DFT results

We ran rVV10 on PtS₂Se₂Ti (No. 156) (-3% [11̄00] uniaxial strain, lateral dimensions fixed) (remark: without LO-TO splitting) and found that its ω_max(Γ) is 324 cm⁻¹.
When NbO₄Y (No. 13) is calculated with r2SCAN+D3(BJ)-ATM, the lowest optical phonon frequency at Γ (imaginary shown as negative) is 140.6 cm⁻¹, the mean electronic dielectric constant ε∞ is 4.558 and the directionally averaged long-wavelength refractive index is 2.135.
When LaMg₂Zn₂ (No. 139) (-1% (110) biaxial strain) is calculated with HISS+SOC, the mean density of states in a window of roughly ±0.2 eV centred on EF is 0.605 states/eV per atom, the E(ε) − E(0) is 1.677 meV/atom and the direction-averaged in-plane stress σip (positive for tension) is -1.177 GPa.
We ran r2SCAN on AlNiTi (No. 194) and found that its ρ is 5.395 g/cc, its average nearest-neighbor distance ⟨dNN⟩ is 2.512 Å, its cell parameter a is 4.246 Å, its unit-cell edge length c is 5.264 Å and its avg. NN distance at the Ni site (11 neighbors) is 2.665 Å.
We ran r2SCAN on PdRh (No. 123) and found that its ρ is 12.15 g/cc, its average nearest-neighbor distance ⟨dNN⟩ is 2.719 Å, its cell parameter a is 2.735 Å, its unit-cell edge length c is 3.822 Å and its avg. NN distance at the Pd site (12 neighbors) is 2.724 Å.
We ran HSE06 on Ca₂H₂Se (No. 139) and found that its C13 is 21.39 GPa, its C33 is 93.38 GPa, its C44 is 18.89 GPa, its Voigt-Reuss-Hill Poisson ratio ν_VRH is 0.262, its aggregate compressional wave velocity VP is 5.301 km s⁻¹ and its S-wave velocity of the polycrystalline material is 3.012 km s⁻¹.
We ran PBEsol on CsGaF4 (P4/mmm) and found that its mean electronic dielectric constant ε∞ is 2.394, its directionally averaged long-wavelength refractive index is 1.547 and its optical anisotropy Δn (ne − no) is -0.017.
We ran r2SCAN on HgMg₂O₃ (No. 139) and found that its mean density of states in a window of roughly ±0.2 eV centred on EF is 0.042 states/eV per atom.
When AgCuSe₄SiZn (No. 82) is calculated with LDA, the mixing energy relative to Cu₂ZnSiSe₄ and Ag₂ZnSiSe₄ in the I4̄2m structure is 5.626 meV/atom.
When InIrMgZr (No. 216) (+3% biaxial strain in (001), no Poisson relaxation) is calculated with r2SCAN (remark: without LO-TO splitting), the ω_max(Γ) is 271 cm⁻¹.
We ran PBEsol on GdHS (No. 194) and found that its elastic-constant Debye temperature TD is 425.2 K.
We ran Stillinger-Weber (force field) on Cd₃HgSe₇Zn₃ (No. 160) (remark: without LO-TO splitting) and found that its ω_max(Γ) is 319 cm⁻¹.
We ran PET-OMat-S (machine-learned potential) on Rh₂RuTa (No. 123) and found that its V/N is 14.7 Å3/atom.
We ran HSE06+D3(BJ) on PtSSe₃Ti (No. 6) and found that its calculated minimum vertical band gap is 0.762 eV.
We ran PET-OMAD-S+D3(BJ) (machine-learned potential) on Al₂SeTe (No. 187) and found that its lowest optical phonon frequency at Γ (imaginary shown as negative) is -40.69 cm⁻¹.
When monoclinic Bi₂O₃ (at 5 gigapascals) is calculated with r2SCAN, the cell parameter a is 5.832 Å, the length of lattice vector b is 7.863 Å, the unit-cell edge length c is 7.346 Å, the ρ is 9.952 g/cc, the average nearest-neighbor distance ⟨dNN⟩ is 2.158 Å and the shortest O nearest-neighbour distance is 2.139 Å. In experiments on Bi2O3 (P21/c) at ambient pressure, the density is 9.33 g/cm³ (296.45 K). In experiments on Bi2O3 (monoclinic alpha, P21/c), a = 5.849, b = 8.166, c = 7.51 Å (P21/c setting, on the paper's own axes).